DFT results

At the r²SCAN+rVV10 level, the (001) surface of PaCF (C2/m) shows a vacuum work function of 2.77 eV.

According to the Bethe-Salpeter equation (on r²SCAN's bands), Ta7Cu3O19 (P63/m) has a lowest singlet exciton binding energy from the Bethe–Salpeter equation of 0.248 eV and an offset above S_1 of the lowest singlet exciton that is not optically dark of 0.000 meV.

At the r²SCAN level, ReGd2O5 (P4/n) shows a ΔH_f of -3.02 eV/atom.

According to HSE06+D3, GaInS3 (Cmc21) has a calculated minimum direct band gap of 3.00 eV, a mass per unit volume of 4.34 g/cm3 and a decomposition energy (negative if stable) of -10 meV/atom. In the lab, GaInS3 (P61) shows a band gap of 2.73 eV (imaging spectroscopic ellipsometry).

At the r²SCAN+rVV10 level, GaIn7As8 (F-43m) shows a magnetization M of 0.00 μB/atom.

According to r²SCAN, CoHfSi (Pnma) has a mass per unit volume of 10.25 g/cm3, a decomposition energy (negative if stable) of -50 meV/atom, a cohesive energy per atom of 6.06 eV/atom and a total DOS at the Fermi energy of 0.40 per eV per atom.

At the r²SCAN+U level, NiPr2BaO5 (Immm) shows a V/N of 15.2 Å^3/atom. In experiments on it, the volume is 14.85 Å³/atom (diffraction).

At the r²SCAN level, Fe17Gd2C3 (R-3m) shows a magnetization M of 1.26 μB/atom.

According to r²SCAN, the (10-10) surface of ErMgTl (P-62m) has an E_surf of 1.19 J/m2.

At the r²SCAN level, Ti3CO3 (P21/m) shows a mass per unit volume of 4.54 g/cm3, a decomposition energy (negative if stable) of 27 meV/atom, a cohesive energy per atom of 6.86 eV/atom and a total DOS at the Fermi energy of 0.25 per eV per atom.

According to r²SCAN, from the Fermi surface, NiAs-type TiSb (P63/mmc) has a mean plasma frequency of 2.86 eV.

At the r²SCAN level, InRh2Si (Pmmn) shows a mass per unit volume of 8.81 g/cm3, a decomposition energy (negative if stable) of 17 meV/atom, a cohesive energy per atom of 5.17 eV/atom and a total DOS at the Fermi energy of 0.30 per eV per atom.